When Mn3Co4Ge (I4/mmm) (+1.6% biaxial strain in the (100) plane) is calculated with PBEsol, the net magnetic moment μ is 1.62 Bohr magnetons per atom.
We ran OFR2 on cubic AuGeSb (P2₁3, #198) and found that its formation enthalpy is -0.03 eV/atom.
We ran r2SCAN on trigonal IrLiRb₂Br₆ (P3̄m1, #164) (-1.2% biaxial strain in the (11-20) plane) (remark: without LO-TO splitting) and found that its maximum zone-center phonon frequency (no LO-TO splitting) is 282 cm^-1.
We ran DD-RSH-CAM on alpha-vanadium(V) oxide and found that its calculated Eg is 4.37 eV. In the lab, it shows an optical gap of 2.35 eV (layered bulk V2O5, optical measurement from earlier literature).
When ScTe (P63/mmc) is calculated with HSE06, the mean density of states in a window of roughly ±0.2 eV centred on EF is 0.430 states/eV per atom.
We ran r2SCAN+rVV10 on rhombohedral BiSr₂SbO₆ (R3̄, #148) and found that its formation enthalpy is -2.30 eV/atom.
When rhombohedral MoCu₂Br₆ (R3̄, #148) is calculated with rVV10+SOC, the net magnetic moment μ is 0.22 Bohr magnetons per atom.
When cubic Hg₃MgSe₄ (P4̄3m, #215) is calculated with vdW-DF-C09 (remark: doubtful: it includes the strain energy of another functional's geometry), the energy relative to the composition-weighted average of MgSe and HgSe in their F4̄3m forms is 10.65 meV per atom.